Simulation summary

compound  space group  system  method  remark  volume [Å³ per atom]  experiment
hexagonal Bi2InGaO6  #187  -  PET-OMat-S (machine-learned potential)  -  14.8  -
hexagonal Li2Ag  #191  -  DFT (r2SCAN)  -  16.3  -
orthorhombic Sr3SnTi2O9  #65  +0.8% biaxial strain in the (001) plane  DFT-PBEsol  -  12.5  -
monoclinic SnCdO2  #6  -  DFT-PBE  -  17.9  -
monoclinic Ni2Cu3  #12  -3% uniaxial strain along [100]  EAM (force field)  -  11.4  -
SOD-MgO  -  -  DFT (LDA)  -  14.1  MgO (Fm-3m): volume 9.33 Å³/atom (298 K, diffraction)
orthorhombic AuTe2Cl  #63  -  PET-OMat-S (machine-learned potential)  -  28.4  volume 26.16 Å³/atom (diffraction)
trigonal InB2N3  #156  -  PW91  -  9.0  -
monoclinic CoGe  C2/m  +1.5% biaxial strain in the (001) plane  PET-MAD-S 1.6 (machine-learned potential)  -  13.2  -
rhombohedral NiFe  #166  +0.5% biaxial strain in the (0001) plane  DFT-PBEsol  -  10.9  unstrained NiFe (P4/mmm): volume 11.49 Å³/atom (diffraction)
cubic HfO2  -  at 8 GPa  DFT-PBE  -  10.6  HfO2 (Fm-3m) at ambient pressure: volume 11.15 Å³/atom (diffraction)
rhombohedral Ga4Al3PAs6  #160  at 3 GPa  PBE+D4  -  21.7  -
cubic SnSi3C4  #215  -  DFT (r2SCAN)  -  11.6  -
NaCl-type MgSe  -  -  r2SCAN+D3(BJ)  -  20.1  -
orthorhombic CaTaNb2O6  #38  -  DFT-PBEsol  -  12.4  -
trigonal Se  #152  -  PBE+D3(BJ)  -  24.2  volume 26.10 Å³/atom (diffraction)
monoclinic BiTaS2Se2  #8  -1.5% uniaxial strain along [010]  PBE+D3(BJ)  -  23.8  -
rhombohedral RbClF2  #166  -  PET-MAD-S 1.6 (machine-learned potential)  -  19.0  -
fluorite-type PtAl2  #225  -  EAM (force field)  -  16.9  volume 17.20 Å³/atom (diffraction)
tetragonal CoNiSi4  #123  -2.4% uniaxial strain along [100]  GFN1-xTB (tight binding)  -  14.1  -
As3Al2N2P3  R3m  at 2.5 GPa  DFT-PBEsol  -  17.8  -
tetragonal LaYAl2O6  #121  -  MACE-MPA-0 (machine-learned potential)  -  10.8  -
orthorhombic Cs2CoSe2  #72  +1.6% biaxial strain in the (100) plane  PET-OMat-S (machine-learned potential)  not the ground state  36.5  -
GaAl2N3  P3m1  -  LAK  -  10.9  -